Calculated properties

orthorhombic MgCd4Se2Te3 [Imm2] | PET-OMat-S (machine-learned potential) | ΔE_f -0.60 eV atom⁻¹
trigonal Ga6N4PAs [P3m1] | PET-OMAD-S (machine-learned potential) | ΔE_f -0.29 eV atom⁻¹
Bi2AsPSe8 [P1] | rVV10 | transverse wave speed c_T in a polycrystalline solid 1.149 km/s | Debye temperature (elastic) 126.2 K
tetragonal MgCaRb2Sb2 [P-4m2] | PET-OMAD-S (machine-learned potential) | cell volume per atom 36.1 Å³ per atom
tetragonal AgRbTe [P4/nmm] | PET-OMAD-S (machine-learned potential) | ΔE_f -0.57 eV atom⁻¹
tetragonal MgBaPF [P4/nmm] | HSE | calculated minimum direct band gap 2.469 eV
rhombohedral PbLu2F2 [R-3m] | rVV10 | lowest ω_opt(Γ) (< 0 if imaginary) 28.93 cm^-1
monoclinic MoVTa10 [C2/m] | GGA-PBEsol (remark: without LO-TO splitting) | ω_max(Γ) 220 cm^-1
kagome-staircase nickel orthovanadate | PBEsol+U | maximum local spin moment 1.785 μ_B [experimental value: ordered moment = 2.28 μB (single crystal, for Ni, 0.1 K, single-crystal neutron diffraction)]
chalcopyrite zinc silicon phosphide [I-42d], +2% (100) biaxial strain | HSE | calculated energy gap 1.95 eV [experimental value: unstrained ZnSiP2 (chalcopyrite, I-42d): band gap = 2.05 eV (single crystal, 298 K, approximate value)]
Nb3VRu2 [Pm] | r²SCAN | DOS near E_F (about ±0.4 eV) 0.842 states/eV per atom | highest Γ-point phonon frequency of the simulation cell 287.0 cm^-1 | ΔE_mix vs. I4/mmm V2Ru and I4/mmm Nb2Ru 36.62 meV atom⁻¹
orthorhombic MnZr2Ta [Immm] | MACE-MPA-0 (machine-learned potential) | shear modulus (VRH average) 40.84 GPa | E_VRH 111.2 GPa | Poisson's ratio ν_H in the Hill approximation 0.362 | aggregate compressional wave velocity V_P 4.431 km/s | transverse wave speed c_T in a polycrystalline solid 2.061 km/s | Debye temperature (elastic) 263.4 K
rhombohedral CdPbAg2Cl6 [R3] | evGW0@r²SCAN | calculated energy gap 4.79 eV
AlGe [Cmc21] | LDA | ΔE_f 0.07 eV atom⁻¹
hexagonal vanadium disilicide, ε_[11-20] = +1.2%, uniaxial | LDA | DOS near E_F (about ±0.2 eV) 0.579 states/eV per atom | strain energy E_s 2.001 meV atom⁻¹ | uniaxial stress (tension positive) 4.438 GPa
tetragonal MnCaAs [P4/nmm], in the BaMnAs lattice | rVV10 | magnetization M 0.68 μ_B/atom
orthorhombic SnCd2Cs4Si [Amm2] | SCAN | hole effective mass (harmonic mean over directions) 0.693 m_0
CrC [Cmcm], on the lattice of CrB | PBEsol+SOC | DOS near E_F (about ±0.2 eV) 0.765 states/eV per atom
orthorhombic In5As3S2O [Pmm2] | SOGGA | cell volume per atom 27.4 Å³ per atom
monoclinic Cd2Ca3Se4Te [Cm] | r²SCAN | highest Γ-point phonon frequency of the simulation cell 200.8 cm^-1
tetragonal CdLi2SiSe4 [I-4] | r²SCAN | calculated energy gap 2.94 eV
In3AlN4 [P-43m] | GGA-PBEsol | lowest ω_opt(Γ) (< 0 if imaginary) 118.7 cm^-1 | Tr(κ_L)/3 at room temperature 70.30 W/(m K) | mean phonon thermal conductivity κ_ph at room temperature, excluding phonon-isotope scattering 71.27 W/(m K)
tetragonal Rh3Nb2Ti [P4/mmm] | SevenNet-l3i5 (machine-learned potential) | bulk modulus K 222 GPa
rhombohedral CuAgBaSi [R3m] | HISS+SOC | calculated energy gap 0.00 eV